## Mo2CH (space group P-3m1)
r²SCAN results
formation energy from the elements: 0.05 eV atom⁻¹

## Bi2O2ICl (space group P4/nmm)
r2SCAN+rVV10 results
B_0: 46 GPa

## chalcopyrite BeP2Si
HSE06 results
V/N: 16.6 Å³ per atom

## AsLiMg2S4Sc2 (space group C2/m)
r2SCAN+rVV10 results
B_0: 74 GPa

## C3N2Si4Zn (space group I-4m2)
r²SCAN results
formation energy from the elements: -0.51 eV atom⁻¹

## CoCuSi (space group Pnma), no spin
r²SCAN results
computed energy gap: 0.00 eV

## Al4Ge3Os8Si6 (space group Cc), temperature: 1300, phases: crystal
r²SCAN results
AIMD crystal volume at 1300 K: 14.76 Å³ per atom

## BaCu2O4 (space group P4/mnc)
r2SCAN+U results
net spin moment: 0.00 μB/atom

## Ca2FGa2GeInO12Si2 (space group P21/m)
r²SCAN results
shear modulus of elasticity: 54 GPa
modulus of elasticity: 141 GPa

## CdBe4Te5 (space group P-4m2)
r2SCAN+rVV10 results
B_0: 57 GPa

## Sb2Zn(103) slab (space group P41212)
r²SCAN results
remark: perhaps lowered by a distortion
E_surf: 0.44 J/m^2

## ThB2C (space group R-3m), spin-orbit: if heavy
the Boltzmann equation for a metal (on r2SCAN's electron-phonon coupling, with PBEsol's spin-orbit correction) results
r2SCAN electron-phonon resistivity at 300 K, SOC-corrected where applicable: 16.63 μΩ-cm
minimum over directions of the phonon-limited resistivity ρ at 300 K (r2SCAN, with SOC correction if any): 14.75 μΩ-cm
maximum-to-minimum directional resistivity ratio from r2SCAN with any spin-orbit coupling correction: 1.51
r2SCAN electron mean free path at 300 K, including any spin-orbit correction: 14.2 nm
Drude relaxation time at 300 K: 19.0 fs
300 K resistivity of 8-nm-wide square nanowires from r2SCAN, corrected for spin-orbit interaction where applicable: 39.4 μΩ-cm

## CdCl3KTe2W (space group P3)
r2SCAN+rVV10 results
ρ: 5.26 g/cm³
cohesive energy per atom: 3.54 eV atom⁻¹

## PtGeTe (space group Pca21), temperature: 600, bands: hse06, carriers: holes, doping: 19
strained cells' levels (r2SCAN, without spin-orbit coupling) results
valence-band deformation potential: 2.2 eV

## BaMgSi (space group P4/nmm)
HSE06 results
computed energy gap: 0.00 eV

## alpha-MoO3 (space group Pnma)
HSE06 results
computed energy gap: 3.30 eV
lab value: band gap 3.2 eV (orthorhombic alpha-MoO3)

## Ca2Sn3O8 (space group C2/m)
Boltzmann equation in the hybrid HSE06 results
wave-like tunneling fraction of κ_L at 300 K from the Boltzmann transport equation with HSE06: 4.44 %
κ_L anisotropy (max/min) at 300 K from the HSE06 phonon BTE: 5.01
min. principal κ_L (300 K, BTE, HSE06): 3.27 W/(m·K)
average phonon linewidth as a percentage of frequency at 300 K from a BTE calculation at the HSE06 level: 1.62 %
Tr(κ_ph)/3 at 300 K at the HSE06 level: 8.6 W/(m·K)

## Os3RuSi4 (space group R3)
time-dependent r2SCAN results
energy of the dominant peak in the electron energy-loss spectrum from time-dependent DFT: 24.6 eV

## BaO6Ta4 (space group P4/mmm), spin-orbit: if heavy
Ziman's formula (on r2SCAN's electron-phonon coupling, with PBEsol's spin-orbit correction) results
(1/ρ)(dρ/dT) of the phonon-limited resistivity at 300 K in r2SCAN with any SOC correction: 0.415 % per K

## bismuth trioxide (space group Pbca)
GGA-PBEsol results
ρ: 8.72 g/cm³
E_hull (compound itself excluded from the hull): 35 meV per atom
lab value: Bi2O3 (α (bismite), P21/c): density 9.371 g/cm³ (X-ray)

## B2C2Sc (space group P4/mbm)
r²SCAN results
shear modulus of elasticity: 117 GPa
modulus of elasticity: 291 GPa

## ordered Ta0.25Nb0.75C (space group Cmmm)
r²SCAN results
formation energy from the elements: -0.65 eV atom⁻¹

## AsCsSe4Sr(100) slab (space group Pnma)
r2SCAN+rVV10 results
E_surf: 0.21 J/m^2

## Cd3GeLi2SSe2Te3(001) slab (space group P1)
r2SCAN+rVV10 results
E_surf: 0.39 J/m^2

## KMgAsO4 (space group P63)
r²SCAN results
ρ: 2.99 g/cm³
E_hull (compound itself excluded from the hull): 27 meV per atom
cohesive energy per atom: 4.53 eV atom⁻¹

## ZnMn4FeN6 (space group C2/m), (101) surface
r²SCAN results
E_surf: 1.00 J/m^2

## Ba3F4Li2Te2 (space group I4/mmm)
HSEsol results
net spin moment: 0.00 μB/atom

## Cs2SiP2 (space group Ibam)
r²SCAN results
V/N: 33.4 Å³ per atom
lab value: volume 32.66 Å³/atom (diffraction)

## N2TaV (space group P-6m2)
r²SCAN results
V/N: 9.7 Å³ per atom

## Mo2Os2N (space group P63/mmc)
vdW-DF-cx results
net spin moment: 0.00 μB/atom

## PbNd3Hf3SbO14 (space group P3121), element: Pb
r2SCAN, harmonic results
lowest zone-center optical phonon frequency from r2SCAN (imaginary modes shown as negative): 30 cm-1
r2SCAN frequency of the highest-lying Γ phonon before the LO-TO correction: 776 cm-1
lowest r2SCAN phonon frequency at zone-boundary points q = G/2 (negative if imaginary): 24 cm-1
largest imaginary phonon frequency (r2SCAN, given as negative, 0 if none): 0 cm-1
highest phonon frequency calculated with r2SCAN: 786 cm-1
average phonon frequency ⟨ω⟩ calculated with r2SCAN: 318 cm-1

## ordered BeSn0.5Ge0.5P2(110) slab (space group I-4)
r²SCAN results
E_surf: 1.04 J/m^2